Calculated properties

Within BEEF-vdW, TaCl5 in C2/m is found to have an a-axis lattice constant of 19.166 angstrom, a unit-cell edge length b of 18.463 angstrom, a unit cell dimension c of 6.170 angstrom and a lattice angle β of 90.86 deg.

In experiments on CaSe (Fm-3m), a = 5.927 Å. Within LAK, rock-salt CaSe in Fm-3m is found to have an a-axis lattice constant of 5.975 angstrom.

Experimentally, Ni2NbSn (Fm-3m) has a = 6.157 Å (experimental value quoted from Waki et al.). Ni2NbSn in Fm-3m was studied in PBE+D3, where its a-axis lattice constant equals 6.129 angstrom.

As measured, KNb3O8 (Cmcm) has a = 3.799, b = 21.16, c = 8.903 Å (diffraction, on the paper's own axes). Within rev-vdW-DF2, KNb3O8 in Cmcm is found to have an a-axis lattice constant of 3.809 angstrom, a unit-cell edge length b of 21.303 angstrom and a unit cell dimension c of 8.966 angstrom.

Measurements on InP (F-43m) find a = 5.868 Å (300 K). Within BEEF-vdW, InP is found to have an a-axis lattice constant of 5.981 angstrom.

Experimentally, CuV2S4 (Fd-3m) has a = 9.824 Å (spinel). Within DFT-LDA, CuV2S4 in Fd-3m is found to have an a-axis lattice constant of 9.521 angstrom.

Measurements on NdVO4 (I41/amd) find a = 7.33, c = 6.43 Å (diffraction). zircon-type NdVO4 was studied in PBE+U, where its a-axis lattice constant equals 7.425 angstrom and its unit cell dimension c equals 6.472 angstrom.

When CaMn2O4 (Pbcm) is measured, a = 3.147, b = 9.953, c = 9.672 Å (20 K, diffraction, on the paper's own axes). CaMn2O4 marokite was studied in rev-vdW-DF2, where its a-axis lattice constant equals 3.174 angstrom, its unit-cell edge length b equals 9.898 angstrom and its unit cell dimension c equals 9.663 angstrom.

When NaBa4Sb3O12 (Im-3m) is measured, a = 8.278 Å (298 K, diffraction). NaBa4Sb3O12 in Im-3m was studied in GGA-PBE, where its a-axis lattice constant equals 8.398 angstrom.

In experiments on Fe4Al13 (C2/m), a = 15.495, b = 8.084, c = 12.491 Å (monoclinic, powder XRD, on the paper's own axes). Within revPBE, theta-Fe4Al13 is found to have an a-axis lattice constant of 15.510 angstrom, a unit-cell edge length b of 8.073 angstrom, a unit cell dimension c of 12.493 angstrom and a lattice angle β of 107.69 deg.

Experimentally, RbAuCl4 (C2/c) has b = 5.902 Å (crystal structure determination, on the paper's own axes). monoclinic RbAuCl4 in No. 15 was studied in RPBE, where its a-axis lattice constant equals 13.273 angstrom, its unit-cell edge length b equals 6.367 angstrom, its unit cell dimension c equals 11.170 angstrom and its lattice angle β equals 103.12 deg.

In experiments on Na2O2 (P-62m), a = 6.22, c = 4.47 Å. hexagonal Na2O2 in No. 189 was studied in GGA-PBEsol, where its a-axis lattice constant equals 6.195 angstrom and its unit cell dimension c equals 4.433 angstrom.

In experiments on Os2Si3 (Pbcn), a = 11.094, b = 8.927, c = 5.551 Å (diffraction, on the paper's own axes). Os2Si3 in Pbcn was studied in DFT-LDA, where its a-axis lattice constant equals 11.078 angstrom, its unit-cell edge length b equals 8.917 angstrom and its unit cell dimension c equals 5.548 angstrom.

In the lab, I (Cmce) shows a = 7.265, c = 9.791 Å (on the paper's own axes). Within BEEF-vdW, orthorhombic I in No. 64 is found to have an a-axis lattice constant of 8.283 angstrom, a unit-cell edge length b of 4.867 angstrom and a unit cell dimension c of 9.913 angstrom.

Experimentally, FeSi (P213) has a = 4.483 Å. naquite (FeSi) was studied in rev-vdW-DF2, where its a-axis lattice constant equals 4.435 angstrom.

Experimentally, PrNi5 (P6/mmm) has a = 4.948, c = 3.973 Å (CaCu5 type). Within BLYP, PrNi5 in P6/mmm is found to have an a-axis lattice constant of 5.079 angstrom and a unit cell dimension c of 4.029 angstrom.